Calculated properties

| Formula | Space group | Method | Remark | Atomic volume [A^3/atom] | lab value |
|---|---|---|---|---|---|
| tetragonal Rh4Cu5 | I4/mmm | GGA-PBEsol | - | 12 | - |
| monoclinic SrYLuF8 | C2 | GGA-PBEsol | - | 13 | - |
| monoclinic ScSbS3 | P21/m | rVV10 | - | 24 | - |
| Pd6Cu3AgSb2 | Cm | PET-OMAD-S (machine-learned potential) | - | 15 | - |
| monoclinic BaCa4Te2Se3 | Cm | r²SCAN | - | 31 | - |
| orthorhombic FeCoPt | Cmcm | GGA-PBEsol | - | 12 | - |
| K2OsO2F4 | C2/m | r²SCAN | doubtful: two programs disagree under PBEsol | 15 | - |
| tetragonal Ti2TaRh3 | P4/mmm | r²SCAN | - | 15 | - |
| Sc3MnAl3Si2 | P-62m | GGA-PBEsol | not the ground state | 16 | - |
| Cr3Si-type Nb3Rh | - | HSE12s | - | 17 | volume 16.73 Å³/atom (diffraction) |
| β-thulium disilicate | - | SevenNet-l3i5 (machine-learned potential) | not the ground state | 13 | volume 12.69 Å³/atom (293 K, diffraction) |
| monoclinic SrInClBr2 | P21/m | r²SCAN | - | 35 | - |